DFT results

1. orthorhombic Na$_{2}$OsCl$_{3}$Br$_{3}$ (No. 42): MACE-MPA-0 (machine-learned potential) (remark: without LO-TO splitting) highest Γ-point phonon frequency 297 cm-1
2. NiCl$_{2}$ (nickel dichloride), nanosheet: DFT (r2SCAN) (remark: without LO-TO splitting) highest Γ-point phonon frequency 289 cm-1
3. CuPt-ordered GaAlAs$_{2}$, under uniaxial strain of +0.75% in the [0001] direction: DFT (PBEsol) (remark: without LO-TO splitting) highest Γ-point phonon frequency 354 cm-1
4. B2 RuAl (Pm-3m): PW91 (remark: without LO-TO splitting) highest Γ-point phonon frequency 305 cm-1
5. tetragonal TiNb$_{2}$N$_{3}$ (No. 123): PET-OMat-S (machine-learned potential) (remark: without LO-TO splitting) highest Γ-point phonon frequency 569 cm-1
6. Pb2ZrTiO6 (P4/mmm): DFT (PBE) (remark: without LO-TO splitting) highest Γ-point phonon frequency 707 cm-1
7. alpha-lead(IV) oxide (No. 60), +2% isotropic strain within the (100) plane: DFT (PBEsol) (remark: without LO-TO splitting) highest Γ-point phonon frequency 588 cm-1; vs expt.: unstrained PbO2 (P42/mnm): highest zone-centre phonon 653 cm⁻¹ (Raman)
8. SrCaSn2O6 (P4/mmm): MACE-MPA-0 (machine-learned potential) (remark: without LO-TO splitting) highest Γ-point phonon frequency 752 cm-1